First-principles data

crystal, space group, system, functional, result, experiment
In3GaTe2Se2, "C2, monoclinic", [001] axis strained uniaxially by -1.6%, r2SCAN meta-GGA, unit-cell edge length a 10.83 Å; lattice constant b 8.620 Å; c 6.623 Å; theoretical density 5.626 g/cc; average nearest-neighbor distance 2.705 Å; minimum first-shell distance around In 2.610 Å, -
CaCoNiP2, "I-4m2, tetragonal", [001] axis strained uniaxially by +3.6%, GGA-PBEsol, unit-cell edge length a 3.806 Å; c 9.692 Å; theoretical density 5.195 g/cc; average nearest-neighbor distance 2.389 Å; minimum first-shell distance around Ca 2.960 Å; first-shell Ca bond distance (max.) 3.081 Å, -
ordered CdSe0.25Te0.75, "P3m1, trigonal", -, GGA-PBEsol, unit-cell edge length a 4.518 Å; c 14.79 Å; theoretical density 5.788 g/cc; average nearest-neighbor distance 2.744 Å, -
Fe3NiN, "Pm-3m, cubic", under 4.5 GPa pressure, GGA-PBEsol, unit-cell edge length a 3.669 Å; theoretical density 8.077 g/cc; average nearest-neighbor distance 1.986 Å; minimum first-shell distance around N 1.835 Å; first-shell N bond distance (max.) 1.835 Å; volume strain εV -3.736 %, "Fe3NiN (cubic antiperovskite, Pm-3m) at ambient pressure: a = 3.79 Å"
PtCu3Al8, C222, -1.5% biaxial strain in the (001) plane, GGA-PBEsol, unit-cell edge length a 4.834 Å; lattice constant b 8.355 Å; c 8.696 Å; theoretical density 5.688 g/cc; average nearest-neighbor distance 2.514 Å; minimum first-shell distance around Pt 2.417 Å, -
InGaAsSb, "Pmm2, orthorhombic", +1.6% (100) biaxial strain, GGA-PBEsol, unit-cell edge length a 4.244 Å; lattice constant b 4.396 Å; c 6.223 Å; theoretical density 5.452 g/cc; average nearest-neighbor distance 2.600 Å; minimum first-shell distance around Sb 2.666 Å, -
SnSi5C6, "C2, monoclinic", +0.8% (100) biaxial strain, r2SCAN meta-GGA, unit-cell edge length a 9.960 Å; lattice constant b 4.504 Å; c 6.369 Å; theoretical density 4.060 g/cc; average nearest-neighbor distance 1.910 Å; minimum first-shell distance around C 1.884 Å, -
Sr3CrN3, "P6_3/m, hexagonal", [1-100] axis strained uniaxially by +1%, GGA-PBE, unit-cell edge length a 7.881 Å; c 5.226 Å; theoretical density 4.237 g/cc; average nearest-neighbor distance 2.130 Å; minimum first-shell distance around Cr 1.725 Å; first-shell Cr bond distance (max.) 1.727 Å, "unstrained Sr3CrN3 (P63/m): a = 7.724, c = 5.249 Å (single crystal, single-crystal X-ray diffraction)"
ZnNi2O4, Fd-3m, -, GGA-PBE, unit-cell edge length a 8.281 Å; theoretical density 5.772 g/cc; average nearest-neighbor distance 1.968 Å, -
1T-HfS2, P-3m1, +1% uniaxial strain along [11-20], PBE+D3(BJ), unit-cell edge length a 3.602 Å; c 5.746 Å; theoretical density 6.202 g/cc; average nearest-neighbor distance 2.534 Å; minimum first-shell distance around S 2.534 Å; first-shell S bond distance (max.) 2.542 Å, "unstrained HfS2 (P-3m1): a = 3.635, c = 5.856 Å; unstrained HfS2 (hexagonal, P-3m1): density 6 g/cm³"
Ag2VO3, P21/c, -, PBE+U, unit-cell edge length a 5.525 Å; lattice constant b 6.517 Å; c 10.63 Å; β angle of the conventional unit cell 115.9 degrees, -
ordered GaP0.2As0.8, "R3m, rhombohedral", -, GGA-PBEsol, unit-cell edge length a 3.971 Å; c 48.62 Å; theoretical density 5.096 g/cc; average nearest-neighbor distance 2.419 Å, -